Formula; Space group; Case; Functional; Remark; Result; expt.
CeP2Rh2; P4/nmm; -; MACE-MPA-0 (machine-learned potential); -; energy of formation -1.1 eV/atom; -
BaNb3O6; Cm; -; DFT (PBEsol); -; "lattice constant a 7.277 Å; lattice constant b 12.16 Å; lattice constant c 2.859 Å"; -
zinc-blende AlAs; F-43m; -; RPBE; doubtful: it includes the strain energy of another functional's geometry; energy of formation -0.5 eV/atom; formation enthalpy = -27.8 kcal/mol (298 K)
Al2CdSe4; C2; -; r2SCAN meta-GGA; -; "lattice constant a 8.232 Å; lattice constant b 10.76 Å; lattice constant c 5.822 Å; density 4.392 g/cm³; mean distance to the nearest neighbour 2.436 Å; mean distance from Cd to its 4 nearest neighbours 2.662 Å"; Al2CdSe4 (tetragonal, chalcopyrite type, I-4): density = 4.5 g/cm³ (experimental)
GeSi2O6; C2; -; DFT (PBE); -; "lattice constant a 8.807 Å; lattice constant b 5.005 Å; lattice constant c 5.576 Å; β of the conventional cell 90.69 °"; -
Ge3N16Si9; P1; neutral Ge antisite on the Si site (site 9 of 9), 28-atom cell, from the pure elements; r2SCAN meta-GGA; doubtful: it includes the strain energy of another functional's geometry; defect formation energy 2.5 eV; -
(110) zinc-blende AlP surface; -; 9.7 Å film; DFT (PBEsol); -; electron affinity 4.8 eV; -
orthorhombic PtSi; -; -; DFT (PBEsol); -; "lattice constant a 5.582 Å; lattice constant b 3.607 Å; lattice constant c 5.940 Å; density 12.39 g/cm³; mean distance to the nearest neighbour 2.426 Å; shortest distance between two atoms 2.426 Å"; a = 5.93 Å (oP8, on the paper's own axes), density = 12.4 g/cm³ (300 K)
LiAlSi; P4/nmm; neutral Si-on-Al antisite, 24-atom cell, from the pure elements; r2SCAN meta-GGA; -; defect formation energy 0.8 eV; -
Al2InN5Sc2; R3m; Zn substituting for Al (site 2 of 2), 1 in 8; AM05; -; "net spin moment of the cell 0.934 μB; largest spin moment on one atom 0.147 μB"; -
ClI2Na3; P-3m1; neutral Na vacancy (next to 3 Cl and 3 I), 24-atom cell, from the pure elements; DFT (PBE); -; defect formation energy 3.4 eV; -
(100) HfN2Zr surface; Pmmn; 6.3 Å film; r2SCAN meta-GGA; doubtful: it includes the strain energy of another functional's geometry; surface energy 2.6 J/m2; -
(11-20) Li3N-type NNa3 surface; -; 4.4 Å film; RPBE+D3; doubtful: it includes the strain energy of another functional's geometry; surface energy 0.3 J/m2; -
WMo; Pmm2; Zr substituting for W (site 3 of 4), 1 in 16; DFT (PBEsol); -; substitution energy -0.2 eV; -
Bi2InSbTe6; -; P substituting for Te (site 2 of 6) in a sheet, 1 in 12; MACE-MPA-0 (machine-learned potential); -; substitution energy 0.9 eV; -
(100) rutile-type O2Si surface; -; 8.5 Å film; DFT-LDA; -; calculated band gap 4.9 eV; bulk O2Si (P42/mnm): optical gap = 8.75 eV (single crystal, 290 K, optical absorption threshold)